DFT results

DyCd2 in P6/mmm by r²SCAN => K0 62 GPa
rhombohedral In24Al8AsP31 in R3m by r2SCANh => theoretical fundamental gap including spin–orbit effects 2.14 eV, ρ 4.29 g cm⁻³, decomposition energy (negative if stable) 12 meV/atom
orthorhombic intermetallic Ca3Au in Pnma by r²SCAN => K0 27 GPa
cubic Ca3AuN (calcium gold nitride) in Pm-3m, (100)-oriented surface by r2SCAN+rVV10 => specific surface energy 0.81 J m-2
CdInSbTe in R3m by G0W0 from r2SCAN (with r2SCAN's spin-orbit coupling added) => theoretical lowest direct energy gap at the G0W0 level including spin–orbit interaction 0.57 eV, smallest vertical gap minus band gap by single-shot GW including spin-orbit effects 0.00 eV
tetragonal Cd2AsBr in I-42d by r2SCAN+rVV10 => ρ 5.15 g cm⁻³, decomposition energy (negative if stable) 47 meV/atom, cohesive energy (E_coh) 2.23 eV per atom
wolframite-type MgWO4(010) surface in P2/c by r²SCAN => energy of adsorption Ead of H bound to an anion 0.65 eV
spinel ZnCr2S4 in Fd-3m by r²SCAN => cell volume per atom 17.9 Å^3/atom [lab value: volume = 17.78 Å³/atom (diffraction)]
monoclinic RhBiSb (rhodium bismuth antimonide) in P21/c, (010)-oriented surface by RPBE => WF 4.27 eV
trigonal KSbTeO6(0001) surface in P-31c by r²SCAN => ionization potential (IP) 5.88 eV
tetragonal intermetallic Fe2Co5Ni5 in P4/mmm by r²SCAN => largest local moment 2.96 Bohr magnetons, μ_0M_s 1.67 T, magnitude of the spin polarisation P at the Fermi energy 60 %, min(E_non-FM) − EFM 86 meV per magnetic atom
rhombohedral La4Sb3S in R-3m by r²SCAN => net spin moment 0.00 μB per atom
tetragonal Ba2AgScO4 (barium silver scandium oxide) in P4/mmm by HSE06 => theoretical smallest direct band-gap energy Eg,dir 3.31 eV, theoretical fundamental gap including spin–orbit effects 3.10 eV
monoclinic intermetallic Ta5Co(310) surface in C2/m by r²SCAN => WF 4.69 eV
RbScSnO4 in Pm by HSE06 => theoretical band gap Eg 4.48 eV
hexagonal Zr5Ru19P12 (zirconium ruthenium phosphide) in P-62m by r²SCAN => net spin moment 0.00 μB per atom
trigonal Cr5Si (chromium silicide) in P-3m1 by PBEsol => heat of formation -0.16 eV per atom
hexagonal ScTaN2 (scandium tantalum nitride) in P63/mmc, aluminum interstitial by r²SCAN (remark: with one N atom pushed out of its site) => intercalation voltage for one added Al atom -3.55 V, partial atomic volume of a single added Al atom 24.0 Å3
trigonal Sb3TeS2 in P-3m1 by r2SCAN+D4 => modulus of rigidity 19 GPa, Young modulus 48 GPa
monoclinic HgZn2Te3 (mercury zinc telluride) in Cc by HSE06+D3 => cell volume per atom 29.3 Å^3/atom
ZnNiF6 in R-3, (01-12) surface, no spin by r²SCAN => ionization potential (IP) 9.94 eV
trigonal Bi8NiGe7Se20 in P3m1 by r2SCAN+rVV10 (remark: the magnetic order is undecided) => net spin moment 0.06 μB per atom
WC-type ZrSe by PBEsol => heat of formation -1.48 eV per atom
hexagonal intermetallic HfMoNi6(10-10) surface in P-6m2, spin polarization neglected by r²SCAN => specific surface energy 2.36 J m-2